DFT results

- rhombohedral WS2: SCAN hole conductivity effective mass (directional harmonic mean) 0.661 m_0 [measured: WS2 (single layer, P63/mmc): hole mass 0.4 m_e (monolayer, film, 110 K, ARPES)]
- Ga3AlN2P2 [Cm], (010) surface plane, t_film = 5.3 Å: HSE06@PBE calculated E_g 1.9 eV
- In2BrI [Amm2], (110) surface plane, t_film = 9.8 Å: HSE06 electron affinity 3.2 eV
- Ti8Si7Ge [C2/m], neutral silicon vacancy (site 1 of 5), 32-atom host supercell, chemical potentials taken from the elemental phases: PBEsol defect formation enthalpy ΔH_f 2.3 eV